Calculated properties

According to DFT-r2SCAN, Sn incorporated on the Al sublattice (Sn$_{Al}$) in InAlS$_3$ [R-3] (1 in every 6 substituted) (remark: doubtful: it includes the strain energy of another functional's geometry) has a ΔE$_{sub}$ of 2.78 eV.

According to PET-OMat-S (machine-learned potential), CoNi3Si8 [Pm-3m] has a B$_0$ of 146 GPa.

At the RPBE+D3 level, the (11-20) face of Al$_2$NP [P3m1] (thickness t = 6.9 Å) shows an ionization energy of 5.22 eV.

At the DFT-PBEsol level, the (0 1 0) face of LiPbOI [C2/m] (thickness t = 10.1 Å) shows a theoretical VBM–CBM gap of 2.57 eV.

According to HSE06@PBE, a sheet of Sn2GeSSe5 [Cm] (1 layer) (remark: doubtful) has an electron affinity χ of 5.27 eV.

At the DFT-r2SCAN level, Ga incorporated on the Be sublattice (Ga$_{Be}$) in NaBeSb [P6$_3$/mmc] (1-in-8 doping, with -1.6% equibiaxial strain parallel to (0001)) shows a maximum atom-resolved spin moment of 0.142 Bohr magnetons.

According to DFT (LDA), the (0 1 0) face of orthorhombic TiNiSi [Pnma] (thickness t = 5.4 Å) (remark: doubtful: it includes the strain energy of another functional's geometry) has a surface energy γ of 3.06 J m⁻².

According to DFT-PBEsol, neutral O at an interstitial site (O$_{i}$) in Na$_6$SbBi [P-6m2] (24-atom simulation cell, with respect to the elemental phases) has a formation enthalpy of -2.14 eV.

At the DFT-PBE level, TaW$_2$MoN$_4$ [P3m1] shows an a of 2.869 angstrom, a c-axis length of 11.63 angstrom, a volumetric mass density of 14.03 g/cm^3, a mean nearest-neighbor separation of 2.176 angstrom and a closest atom–atom distance of 2.152 angstrom.

According to WC, Hf substituting for Ca in CsCl-type CaTl [Pm-3m] (12.5% Hf) (remark: doubtful) has a density of states within about 0.4 eV of the Fermi energy of 0.580 states/eV per atom.

At the EAM (force field) level, TaW$_2$Mo$_3$ [Cmm2] (remark: without LO-TO splitting) shows an ω$_{max}$(Γ) of 271 1/cm.

According to DFT-PBEsol, the (0 1 0) face of Ag$_3$CuSn$_2$ [Immm] (thickness t = 4.2 Å) has a mean nearest-neighbor separation of 2.631 angstrom, a distance between the top and bottom atomic planes of the slab of 2.480 angstrom and a closest atom–atom distance of 2.611 angstrom.

According to r2SCAN+rVV10, the (1 0 0) face of Pd$_2$SnGe [Pmn2$_1$] (thickness t = 5.4 Å) (remark: doubtful) has a density of states within about 0.2 eV of the Fermi energy of 0.442 states/eV per atom.

At the HSE06@PBE level, wurtzite GaP [P63mc] shows a theoretical VBM–CBM gap of 2.03 eV. Experiment gives GaP (P63mc) a band gap of 2.19 eV (nanostructure, film, 10 K, photoluminescence excitation).

At the DFT (LDA) level, AgBiBa$_6$N$_2$ [P-6m2] (remark: doubtful: it includes the strain energy of another functional's geometry) shows an enthalpy of mixing ΔH$_{mix}$ from the P63/mmc end members BiBa$_3$N and AgBa$_3$N of 20.60 meV per atom.

According to rev-vdW-DF2, beta-MgCl2 [P-3m1] has an a of 3.632 angstrom, a c-axis length of 5.810 angstrom, a volumetric mass density of 2.382 g/cm^3, a mean nearest-neighbor separation of 2.507 angstrom and an average interlayer spacing of 5.809 angstrom. In the lab, it shows a = 3.641, c = 5.927 Å (diffraction). In the lab, MgCl2 (R-3m) shows a density of 2.316 g/cm³ (293 K).